Simulation summary

Formula  Space group  Case  Method  Volume [Å³ per atom]  lab value
alpha-CsCl  -  (110) in-plane biaxial strain of -0.75%  GGA-PBE  36.9  unstrained CsCl (Pm-3m): volume = 35.04 Å³/atom (diffraction)
Li2ZrWO6  R3  -  GGA-PBE  11.0  -
Cs$_{2}$SnBr$_{6}$  Fm$\bar{3}$m, #225  -  GGA-PBE  39.6  -
MoN  P6$_{3}$/mmc, #194  (0001) in-plane biaxial strain of -2.4%  PET-OMAD-S (machine-learned potential)  9.5  unstrained MoN (P63mc): volume = 10.01 Å³/atom (diffraction)
ZnHgTe$_{2}$  P3m1, #156  -  vdW-DF-cx  31.5  -
PtGe$_{2}$  Pnnm, #58  -  PET-OMat-S (machine-learned potential)  18.2  volume = 17.39 Å³/atom (diffraction)
MgZnSe$_{2}$  P$\bar{4}$m2, #115  -  GGA-PBEsol  24.2  -
α-quartz GeO2  P3121  -  GGA-PBEsol  13.6  volume = 13.54 Å³/atom (298 K, diffraction)
YScN$_{2}$  R$\bar{3}$m, #166  -  DFT-LDA  12.4  -
PdCoSi$_{4}$  P4/mmm, #123  -  GGA-PBE  14.5  -
AgAsO$_{2}$  C2/m, #12  -  AM05  15.3  -
CsLiNb$_{2}$S$_{6}$  R32, #155  -  DFT-LDA  21.0  -
ZrGa2-type TiAl$_{2}$  -  uniaxially strained by -2.4% along [100]  PET-OMat-S (machine-learned potential)  15.8  unstrained TiAl2 (Cmmm): volume = 16.09 Å³/atom (diffraction)
ZrSi$_{5}$C$_{2}$Ge$_{4}$  Pm, #6  -  GGA-PBEsol  16.7  -
Ge5Si9  R3m  -  GFN1-xTB (tight binding)  22.8  -
Ni$_{3}$Sn$_{2}$Sb$_{2}$  C2/m, #12  uniaxially strained by +1.5% along [001]  r2SCAN meta-GGA  18.2  -